MgLaLuO4 (I4mm, No. 107) | PBE0@PBE | theoretical direct band gap: 5.615 eV
alpha-aluminum hydride, -2.4% (0001) biaxial strain | DFT (PBE) | theoretical direct band gap: 2.392 eV [experiment: unstrained AlH3 (R-3c): optical gap = 3.72 eV (powder, UV-vis diffuse reflectance absorption edge)]